Simulation summary

Mg2O7V2 [C2/m] by r²SCAN → average volume per atom 12.0 Å^3/atom [lab value: Mg2O7V2 (P-1): volume = 12.13 Å³/atom (diffraction)]
SrMgZnGe2 [I-4m2], (100) surface, 4.4 Å film by GGA-PBEsol → γ_surf 0.84 J m-2
InLaPdPt(10-10) surface [P63mc], 12.0 Å thick film by GGA-PBEsol → density of states within about 0.2 eV of the Fermi energy 0.579 states/eV per atom
La2Mg6Si3 [P31m], neutral lanthanum vacancy, 66-atom cell, chemical potentials of the pure elements by GGA-PBEsol → formation energy 3.80 eV
GeRu5Ti4(101) surface [P4/mmm], 11.9 Å thick film by GGA-PBEsol → γ_surf 3.05 J m-2
Y3Cu9Al2 [C2/m], neutral Al-on-Cu antisite (10-fold site), 28-atom cell, from the pure elements by HSE (remark: doubtful: it includes the strain energy of another functional's geometry) → formation energy -0.53 eV
CuTi2W [P4/mmm], neutral titanium-on-copper antisite, 32-atom cell, chemical potentials of the pure elements by r²SCAN → formation energy 0.61 eV
GaMn8Zr3 [P3m1] by GGA-PBEsol (remark: doubtful) → lattice constant a 4.798 Å, unit cell dimension c 7.961 Å
CrN2TiW2 [P4mm] by MACE-MPA-0 (machine-learned potential) → compression modulus 281 GPa
Ta8Ag [I4/mmm], (110) surface, 13.6 Å film by r²SCAN+SOC → density of states within about 0.2 eV of the Fermi energy 1.069 states/eV per atom
Ti3Co2Al3 [P-62m], neutral Ti-on-Al antisite, 24-atom cell, from the pure elements by HSE (remark: doubtful: it includes the strain energy of another functional's geometry) → formation energy 1.85 eV
CN3VW3 [P3m1] by optB86b-vdW → density of states within about 0.4 eV of the Fermi energy 0.421 states/eV per atom
FeH6MgRb2(11-20) surface [P-3m1], 9.0 Å thick film by HSE → γ_surf 0.34 J m-2
AlLaZn(110) surface [C2/m], 11.8 Å thick film by GGA-PBEsol → WF 3.20 eV
Cu2ZnGeTe4 [I-4], V substituting for Cu (site 2 of 2), 1 in 8 by PET-OMat-S+D3(BJ) (machine-learned potential) → ΔE_sub 0.97 eV
AsBa2HgSb [P-1], neutral arsenic vacancy, 30-atom host supercell by HSE → calculated widest gap in the density of states around EF 0.826 eV, calculated energy of the lowest unoccupied state relative to the highest occupied state 0.000 eV
CaPPt3 [I4mm] by r²SCAN+SOC → E_f -0.91 eV atom⁻¹
BaN2Zr(100) surface [P4/nmm], 10.3 Å thick film by DFT-LDA (remark: doubtful: it includes the strain energy of another functional's geometry) → γ_surf 1.22 J m-2
Te3As4 [R-3m], P substituting for As (3-fold site), 1 in 16 by r²SCAN+D3(BJ) → lattice constant a 3.964 Å, unit cell dimension c 39.36 Å, average distance from the dopant site to its 3 nearest neighbors 2.479 Å, volumetric strain based on volume per atom -0.456 %
Ba2LaO6Ru [R-3], zinc at the ruthenium position, 1 in every 4 substituted by MACE-MPA-0 (machine-learned potential) (remark: not the ground state) → ΔE_sub 2.57 eV
Al2Pt3Sc [P63/mmc] by PET-MAD-S 1.6 (machine-learned potential) → second-order elastic constant C44 74.21 GPa, ν (Hill average) 0.287, polycrystalline P-wave velocity 4.690 km/s, transverse acoustic velocity vT in polycrystalline form 2.563 km/s, Debye temperature from elastic constants 337.7 K
Al2C2Ti3V [P-3m1], phosphorus at the carbon position (site 3 of 3), 25% P-doped by MS-B86bl → density of states within about 0.4 eV of the Fermi energy 0.484 states/eV per atom
Cu2SnTe3(010) surface [Imm2], 12.9 Å thick film by r²SCAN+SOC → density of states within about 0.2 eV of the Fermi energy 0.072 states/eV per atom
Sr2TeBr2 [P-3m1], (11-20) surface, 9.5 Å film by r²SCAN → γ_surf 0.44 J m-2